rev-vdW-DF2 predicts that 2H-tungsten(IV) sulfide (P63/mmc, #194) has a formation energy of -0.97 eV/atom. In experiments on it, the formation enthalpy is -259.41 kJ/mol (298 K).

r²SCAN predicts that orthorhombic AlInGaPSb2 (C2221, #20) has a formation energy of -0.30 eV/atom.

GGA-PBEsol gives rhombohedral CoNiSi4 (R-3m, #166) a formation energy of -0.56 eV/atom.

AM05 predicts that orthorhombic Ta2NbGe6 (C222, #21) (remark: doubtful: it includes the strain energy of another functional's geometry) has a formation energy of -0.37 eV/atom.

MACE-MPA-0 (machine-learned potential) predicts that monoclinic GaAl2P2As (Cm, #8) has a formation energy of -0.52 eV/atom.

rev-vdW-DF2 gives monoclinic Bi3SbS2TeSe3 (Cm, #8) a formation energy of -0.37 eV/atom.

LDA gives hexagonal diplatinum silicide (P-62m, #189) (remark: doubtful: it includes the strain energy of another functional's geometry) a formation energy of -0.64 eV/atom. Experimentally, Pt2Si (I4/mmm) has a formation enthalpy of -190 kJ/mol (298.15 K, calorimetry).

GGA-PBEsol gives monoclinic Ge7C (Cm, #8) a formation energy of 0.27 eV/atom.